Calculated properties

Crystal & Space group & System & Theory & Remark & Result & measured \\
\hline
SnSi5C6 & P-4m2 & H_i⁰, 48 atoms per supercell, pure elements as reference & GGA-PBEsol & - & E_f 1.79 eV & - \\
LaVNiP2 & I-4m2 & Sr substituting for La, 1 in 5 & GGA-PBEsol & - & substitution energy 0.66 eV & - \\
GeAsSe & C2/m & - & PET-OMAD-S+D3(BJ) (machine-learned potential) & - & volume per atom 22.1 Å^3/atom & GeAsSe (Pnna): volume = 24.94 Å³/atom (diffraction) \\
HgZn2Se3 & Cc & (010) surface, 6.2 Å film & DFT-LDA & doubtful: it includes the strain energy of another functional's geometry & surface energy 0.52 J m⁻² & - \\
Sr2SnSb2 & P4/mbm & H_i⁰, supercell of 30 atoms & r2SCAN meta-GGA & - & greatest distance moved by any host atom 0.255 Å & - \\
Mo3B2 & P4/mbm & Li_Mo (12-fold site), 1/18 substitution & r2SCAN meta-GGA & - & density of electronic states g(E) within roughly 0.4 eV on either side of the Fermi level 0.444 states/eV per atom & - \\
Au3Sn2Bi(010) slab & P21/m & 8.4 Å thin film & MS0 & doubtful: it includes the strain energy of another functional's geometry & surface energy 0.57 J m⁻² & - \\
ZrS & I41md & Ti_Zr, 1/18 substitution & MACE-MPA-0 (machine-learned potential) & - & substitution energy 0.49 eV & - \\
Hf6Al2N(111) slab & Fm-3m & 15.0 Å thin film & PET-OMat-S (machine-learned potential) & - & surface energy 1.62 J m⁻² & - \\
SbPS4(110) slab & C2221 & 5.4 Å thin film & r2SCAN meta-GGA & - & surface energy 0.01 J m⁻² & - \\
Rh3NiZn4 & P4/mmm & - & BLYP & - & density of electronic states g(E) within roughly 0.4 eV on either side of the Fermi level 0.594 states/eV per atom & - \\
Ni3Cu2Al5(100) slab & Cmmm & 8.1 Å thin film & r2SCAN meta-GGA & - & calculated E_gap 0.00 eV & - \\